Simulation summary

Calculations on dolerophanite (Cu₂O(SO₄)) with r2SCAN meta-GGA yield a spin moment at the Cu site of 0.66 μB. As measured, Cu2O(SO4) (C2/m) has an ordered moment of 0.86 μB (monoclinic dolerophanite, for Cu, 1.5 K, neutron powder diffraction).
With PBE0, we obtain for Tl2Cu2SnS4 [Ibam] (on the r2SCAN structure) a calculated Eg^dir of 2.21 eV.
Calculations on Na3MoO4Cl [P4/nmm] with revPBE yield an atomic volume of 18.3 A^3/atom. Experimentally, it has a volume of 16.66 Å³/atom (296 K, diffraction).
With r²SCANh, we obtain for half-Heusler HfPdSn a calculated Eg^dir of 1.98 eV.
With LAK, we obtain for Zr₂InC MAX phase [P6₃/mmc, hexagonal] a cell parameter a of 3.397 Å and a c-axis lattice parameter of 15.277 Å. Experiment gives it a = 3.34, c = 14.91 Å (MAX phase).
With PET-MAD (a learned potential that was trained on r²SCAN), at its own relaxed structure and not DFT's, we obtain for beta-Ba₂TiO₄ a ΔHf of -3.31 eV per atom. As measured, it has a formation enthalpy of -538 kcal/mol (298 K).
Calculations on CeRh₃ [Pm3̄m, cubic] with BEEF-vdW yield a cell parameter a of 4.091 Å. As measured, it has a = 4.037 Å (Cu3Au type).
With G0W0@PBE, we obtain for zincblende InP [F4̄3m, cubic] (on the r2SCAN+rVV10 structure) a calculated band gap Eg of 1.21 eV. As measured, it has a band gap of 1.35 eV (cubic (-43m)).
Calculations on Hf₅Sn₃ [P6₃/mcm, hexagonal] with BEEF-vdW yield an atomic volume of 22.1 A^3/atom. In experiments on it, the volume is 22.19 Å³/atom (diffraction).
With PET-OMat, Reuss's bound at 300 K, on a structure that the potential relaxed and DFT didn't, we obtain for Ta₂AlC MAX phase a bulk modulus of 184 GPa. When Ta2AlC (P63/mmc) is measured, the bulk modulus is 251 GPa (MAX phase).
With HSE06 hybrid DFT, we obtain for cubic BaF₂ (remark: without LO-TO splitting) an ω_max(Γ) of 237 cm-1. Experiment gives it a highest zone-centre phonon of 240.9 cm⁻¹ (fluorite, single crystal, 300 K, Raman spectroscopy).
With DD-r²SCANH with spin-orbit coupling, we obtain for tetragonal TlS [I4/mcm, tetragonal] (on the r2SCAN+rVV10 structure) a calculated band gap Eg of 1.17 eV. Experiment gives it a band gap of 1.1 eV (single crystal).
With DFT (PBE), we obtain for KSbSe2 [P-1] a calculated Eg^dir of 1.26 eV.
With SCAN, we obtain for V₄O₇ [P1̄, triclinic] a cell parameter a of 5.551 Å, a unit-cell edge length b of 6.772 Å, a c-axis lattice parameter of 6.941 Å, an α of 64.27 deg, a unit-cell angle β of 70.75 deg and a unit-cell parameter γ of 75.42 deg. In experiments on V4O7 (P-1), a = 5.504 Å (four-circle X-ray diffraction, on the paper's own axes).
With revTPSS, we obtain for 1T-TiSe₂ an atomic volume of 21.9 A^3/atom. Experimentally, TiSe2 (P-3m1) has a volume of 21.80 Å³/atom (diffraction).
Calculations on filled skutterudite CeRu₄P₁₂ with r²SCANh yield a calculated band gap Eg of 0.55 eV. Measurements on it find a band gap of 0.08 eV (filled skutterudite, NMR).
Calculations on SbF₃ [Ama2, orthorhombic] with r2SCAN meta-GGA yield a ΔHf of -2.48 eV per atom. As measured, it has a formation enthalpy of -915.5 kJ/mol, or -2.372 eV/atom (orthorhombic, 298 K).
Calculations on YCd4O(BO3)3 [Cm] (on the r2SCAN structure) with HSE06 hybrid DFT yield a calculated band gap Eg of 3.75 eV.
With RPBE, we obtain for carlinite (Tl₂S) a ΔHf of -0.40 eV per atom. Measurements on Tl2S (R-3) find a formation enthalpy of -22.7 kcal/mol (298 K).
With SCAN, we obtain for HfAu₃ [Pmmn, orthorhombic] an atomic volume of 17.5 A^3/atom.
With revTPSS, we obtain for MgIn2S4 [Imma] an atomic volume of 22.3 A^3/atom. As measured, MgIn2S4 (Fd-3m) has a volume of 21.80 Å³/atom (diffraction).
Calculations on PdH [Fm-3m] with HSE06+D3 yield an atomic volume of 8.2 A^3/atom. As measured, it has a volume of 8.52 Å³/atom (diffraction).
Calculations on tetragonal SrWO₄ with RPBE (remark: the highest of several in any direction) yield a wavenumber of the LO mode at the zone centre of 860 cm-1.
With BLYP, we obtain for tetragonal MgF₂ an ε∞ of 1.99. Experiment gives it an electronic permittivity of 1.91 (rutile).